Simulation summary

We ran PBE+rVV10L on AuAg (11-20) (space group R-3m, No. 166) (7.3 Å film) (remark: doubtful) and found that its N(E) within ~0.2 eV of E<sub>F</sub> is 0.366 states/eV per atom. When BeGeAs2 (space group R3m) is calculated with PBE+D3(BJ), the N(E) within ~0.2 eV of E<sub>F</sub> is 0.052 states/eV per atom. We ran DFT-r2SCAN on the (001) surface of Co2NiCu2 (space group Immm) (18.6 Å film) and found that its N(E) within ~0.2 eV of E<sub>F</sub> is 0.820 states/eV per atom, its spin polarisation in the vicinity of the Fermi level is -61.37 % and its maximum atom-resolved spin moment is 2.048 μ_B. We ran DFT-PBE on columbium carbide (110) (space group F-43m, No. 216) (8.6 Å film) and found that its N(E) within ~0.2 eV of E<sub>F</sub> is 0.402 states/eV per atom. When YRu<sub>2</sub>Si<sub>2</sub> (100) (space group I4/mmm, No. 139) (8.3 Å film) is calculated with DFT-PBEsol (remark: doubtful: the average over energy may be far from the value at the Fermi level itself, and can even change the other way), the N(E) within ~0.2 eV of E<sub>F</sub> is 0.762 states/eV per atom. When PtNiCuAl<sub>3</sub> (110) (space group P4mm, No. 99) (4.2 Å film) is calculated with DFT-r2SCAN, the N(E) within ~0.2 eV of E<sub>F</sub> is 0.497 states/eV per atom. We ran optB88-vdW on ordered NbAs<sub>0.5</sub>P<sub>0.5</sub> (010) (space group Imm2, No. 44) (5.1 Å film) and found that its N(E) within ~0.2 eV of E<sub>F</sub> is 0.939 states/eV per atom. When the (111) surface of L12 AuCu3 (space group Pm-3m) (8.6 Å film) is calculated with DFT-PBEsol, the N(E) within ~0.2 eV of E<sub>F</sub> is 0.301 states/eV per atom. When a nanosheet of HfSeTe (space group P-3m1, No. 164) (2 layers) is calculated with DFT-PBE, the N(E) within ~0.2 eV of E<sub>F</sub> is 0.225 states/eV per atom. In the lab, Fe2As (P4/nmm) shows an ordered moment of 2.05 μB (for Fe, on the Fe site with the larger moment). We ran DFT-PBE on Fe2As (space group P4/nmm) and found that its N(E) within ~0.2 eV of E<sub>F</sub> is 0.977 states/eV per atom, its spin polarisation in the vicinity of the Fermi level is -74.40 % and its maximum atom-resolved spin moment is 2.182 μ_B. We ran DFT-PBEsol on gamma''-NbNi<sub>3</sub> (space group I4/mmm, No. 139) and found that its N(E) within ~0.2 eV of E<sub>F</sub> is 0.416 states/eV per atom and its mean Fermi velocity ⟨v<sub>F</sub>⟩ is 4.049 10⁵ m/s. We ran DFT-r2SCAN on the (010) surface of FeB4 (space group Pnnm) (10.5 Å film) and found that its N(E) within ~0.2 eV of E<sub>F</sub> is 0.269 states/eV per atom. We ran DFT-PBE on ordered Nb<sub>0.5</sub>Ta<sub>0.5</sub>Mo (110) (space group Fm-3m, No. 225) (4.5 Å film) and found that its N(E) within ~0.2 eV of E<sub>F</sub> is 1.422 states/eV per atom. When Heusler FeCo2Ge (space group Fm-3m) is calculated with DFT-PBEsol (remark: doubtful), the N(E) within ~0.2 eV of E<sub>F</sub> is 0.827 states/eV per atom and the spin polarisation in the vicinity of the Fermi level is -53.29 %. We ran DFT-PBE on Au<sub>2</sub>Cu<sub>2</sub>InSn (100) (space group I4mm, No. 107) (4.0 Å film) and found that its N(E) within ~0.2 eV of E<sub>F</sub> is 0.452 states/eV per atom. When a nanosheet of GaCCl (space group P-3m1, No. 164) (1 layer) is calculated with rev-vdW-DF2, the N(E) within ~0.2 eV of E<sub>F</sub> is 0.123 states/eV per atom. We ran DFT-PBEsol on ordered W<sub>0.6</sub>Mo<sub>0.4</sub> (010) (space group Fmmm, No. 69) (4.5 Å film) and found that its N(E) within ~0.2 eV of E<sub>F</sub> is 0.909 states/eV per atom. We ran DFT-PBE on fcc calcium metal (110) (space group Fm-3m, No. 225) (13.5 Å film) and found that its N(E) within ~0.2 eV of E<sub>F</sub> is 1.394 states/eV per atom. We ran DFT-PBEsol on a slab cut parallel to the (100) plane of TaGa<sub>3</sub> (about 10 Å thick, with Cd for the outermost Ga) and found that its N(E) within ~0.2 eV of E<sub>F</sub> is 0.607 states/eV per atom. When HfMoN<sub>2</sub> (space group P-6m2, No. 187) is calculated with DFT-PBE, the N(E) within ~0.2 eV of E<sub>F</sub> is 0.425 states/eV per atom and the mean Fermi velocity ⟨v<sub>F</sub>⟩ is 4.785 10⁵ m/s. When a slab cut parallel to the (100) plane of vanadium(IV) oxide (about 11 Å thick, with S for the outermost O) is calculated with DFT-PBEsol, the N(E) within ~0.2 eV of E<sub>F</sub> is 0.477 states/eV per atom, the spin polarisation in the vicinity of the Fermi level is 74.60 % and the maximum atom-resolved spin moment is 1.264 μ_B. When titanium (110) (space group Fm-3m, No. 225) (5.7 Å film) is calculated with WC, the N(E) within ~0.2 eV of E<sub>F</sub> is 1.821 states/eV per atom. When Hf<sub>2</sub>Ta<sub>3</sub>C<sub>5</sub> (space group I4/mmm, No. 139) is calculated with DFT-PBE, the N(E) within ~0.2 eV of E<sub>F</sub> is 0.285 states/eV per atom. We ran DFT-PBE on L12-ordered CuAu<sub>3</sub> (111) (4.6 Å film) (remark: doubtful) and found that its N(E) within ~0.2 eV of E<sub>F</sub> is 0.234 states/eV per atom. We ran DFT-PBE on Pt<sub>3</sub>Pd<sub>2</sub> (10-11) (space group R-3m, No. 166) (9.5 Å film) (remark: doubtful: the average over energy may be far from the value at the Fermi level itself, and can even change the other way) and found that its N(E) within ~0.2 eV of E<sub>F</sub> is 1.868 states/eV per atom. When WMo2 (space group Cmcm) is calculated with DFT (LDA), the N(E) within ~0.2 eV of E<sub>F</sub> is 0.559 states/eV per atom. We ran DFT-r2SCAN on ZrCuSiP (space group P4/nmm) and found that its N(E) within ~0.2 eV of E<sub>F</sub> is 0.150 states/eV per atom. When B1 indium(II) selenide (110) (10.5 Å film) is calculated with WC, the N(E) within ~0.2 eV of E<sub>F</sub> is 0.407 states/eV per atom. When Nb<sub>2</sub>GeS (010) (space group Imm2, No. 44) (5.2 Å film) is calculated with optB86b-vdW, the N(E) within ~0.2 eV of E<sub>F</sub> is 0.787 states/eV per atom. We ran DFT-PBEsol on TiRhCoAl (space group P4mm, No. 99) and found that its N(E) within ~0.2 eV of E<sub>F</sub> is 0.628 states/eV per atom and its mean Fermi velocity ⟨v<sub>F</sub>⟩ is 2.689 10⁵ m/s. When CaCu<sub>2</sub>Si<sub>2</sub> (space group I4/mmm, No. 139) is calculated with DFT-PBE, the N(E) within ~0.2 eV of E<sub>F</sub> is 0.308 states/eV per atom. When h-TiAl<sub>2</sub> (010) (6.0 Å film) is calculated with DFT-PBE, the N(E) within ~0.2 eV of E<sub>F</sub> is 0.422 states/eV per atom.